Simulation summary

[DFT-LDA] h-boron nitride (#194) (remark: doubtful): hole mass (harmonic mean over directions) = 0.870 m_e
[GW (G₀W₀@PBE)] rocksalt potassium chloride: computed band gap = 8.1 eV [experiment: band gap = 8.5 eV (NaCl structure, approximate value)]
[DFT-LDA] Gd2RuMnO6 (Fm-3m): largest spin moment on one atom = 6.766 μB
[DFT (PBEsol)] Li4SnSiAs4 (Amm2): density = 3.821 g/cm³, mean distance to the nearest neighbour = 2.546 Å, lattice constant a = 11.26 Å, lattice constant b = 3.442 Å, mean distance from the As site to its first shell of neighbours = 2.575 Å
[RPBE+D3] MgZnSn2O6 (#146): hole mass (harmonic mean over directions) = 2.062 m_e
[DFT (PBE)] MgZnTe2 (#156), -1% isotropic strain within the (0001) plane: lattice constant a = 4.428 Å, lattice constant c = 7.433 Å, density = 4.537 g/cm³, mean distance to the nearest neighbour = 2.706 Å, shortest distance from Zn to its first shell of neighbours = 2.680 Å, longest distance from Zn to its first shell of neighbours = 2.704 Å
[PBE+D3(BJ)] TiSnTe4 (#10), uniaxial strain ε = +2% along [010]: longest distance from Ti to its first shell of neighbours = 2.780 Å, mean transverse strain = -0.521 %
[rev-vdW-DF2] WMoS4 (P-6m2), +0.5% uniaxial strain along [0001]: lowest optical phonon at the zone centre (negative if imaginary) = 27.52 cm⁻¹
[DFT (PBE)] PtSi (platinum silicide) (#198), lattice parameters set to NiSi values (remark: doubtful): density of states within about 0.2 eV of the Fermi level = 0.222 states/eV per atom
[DFT (PBEsol)] alpha-germanium telluride, -0.8% isotropic strain within the (10-10) plane: volume = 26 Å³ per atom [experiment: unstrained GeTe (Fm-3m): volume = 26.81 Å³/atom (diffraction)]
[DFT (PBEsol)] pyrite-type CdS2 (#205), +3% axial strain along [111] at fixed cross-section (remark: doubtful): mean electronic relative permittivity = 8.058, long-wavelength refractive index (mean over directions) = 2.839
[DFT (PBEsol)] CSi2 (#156): density of states within about 0.4 eV of the Fermi level = 0.251 states/eV per atom
[PET-OMAD-S (machine-learned potential)] HfMoN2 (#187): elastic constant C44 = 56.98 GPa, Poisson's ratio (Hill average) = 0.364, longitudinal speed of sound in a polycrystal = 5.746 km/s, transverse speed of sound in a polycrystal = 2.653 km/s, elastic Debye temperature = 385.0 K
[DFT (PBE)] In3Al3N4P2 (#156), under an applied pressure of 6 GPa: volume = 16 Å³ per atom
[r2SCAN+rVV10] romarchite (tin monoxide), +1.5% equibiaxial strain in (001), other strain components zero: computed band gap = 0.3 eV [experiment: unstrained SnO (P4/nmm): band gap = 0.7 eV]
[PET-MAD-S 1.6+D3(BJ) (machine-learned potential)] InGa2As3 (P3m1), +1.6% biaxial strain in the (10-10) plane: volume = 25 Å³ per atom
[vdW-DF-C09] CSi3O8 (#12): mean electron mass = 0.64 electron masses
[HSEsol] Hf3TiO8 (I-42m): computed smallest direct gap = 5.170 eV
[DFT (PBEsol)] Sr2SnZrO6 (#123), under an applied pressure of 3 GPa: volume = 13 Å³ per atom
[DFT (PBEsol)] In4B4As3Bi5 (#25): volume = 25 Å³ per atom
[DFT-LDA] TlSbSTe (Pmm2): density of states within about 0.4 eV of the Fermi level = 0.456 states/eV per atom
[DFT (PBE)] Na2TaNbO6 (Fm-3m): Poisson's ratio (Hill average) = 0.260, longitudinal speed of sound in a polycrystal = 7.773 km/s, transverse speed of sound in a polycrystal = 4.428 km/s, elastic Debye temperature = 630.0 K
[DFT-LDA] γ-Ge3N4 (Fd-3m), +2% uniaxial strain along [110], other dimensions held (remark: doubtful): hole mass (harmonic mean over directions) = 0.888 m_e
[PBEsol+D3(BJ)] CuIn2GeO6 (#187): net moment = 0.1 μB per atom
[DFT-LDA] Be2Hf2AlSb (P-6m2), -0.8% biaxial strain in the (0001) plane: lattice constant a = 3.885 Å, lattice constant c = 7.118 Å, density = 9.349 g/cm³, mean distance to the nearest neighbour = 2.434 Å, shortest distance from Hf to its first shell of neighbours = 2.816 Å, longest distance from Hf to its first shell of neighbours = 2.911 Å
[DFT (PBEsol)] Li3PS4 (lithium thiophosphate) (#121) (remark: without LO-TO splitting): top optical phonon = 529 cm⁻¹
[DFT (PBEsol)] 2H-gallium antimonide, -1% isotropic strain within the (10-10) plane: energy relative to the unstrained cell = 2.063 meV/atom, mean in-plane stress, positive in tension = -1.094 GPa
[rev-vdW-DF2] Ag2PbBiI (#156): elastic constant C44 = 3.29 GPa, Poisson's ratio (Hill average) = 0.419
[DFT (PBEsol)] niobium iron antimonide half-Heusler, uniaxial strain ε = +4.5% along [001]: density = 8.575 g/cm³, mean distance to the nearest neighbour = 2.574 Å, shortest distance from Sb to its first shell of neighbours = 2.574 Å, longest distance from Sb to its first shell of neighbours = 2.574 Å, mean transverse strain = -0.985 %
[PET-OMat-S (machine-learned potential)] BiRuAl2O6 (#146): volume = 11 Å³ per atom
[PET-OMat-S (machine-learned potential)] BiFe2AlO6 (#146), -2.4% isotropic strain within the (0001) plane: energy relative to the unstrained cell = 13.76 meV/atom, mean in-plane stress, positive in tension = -8.128 GPa
[DFT (r2SCAN)] orthorhombic La2TiO5, -2% isotropic strain within the (001) plane: hole mass (harmonic mean over directions) = 2.362 m_e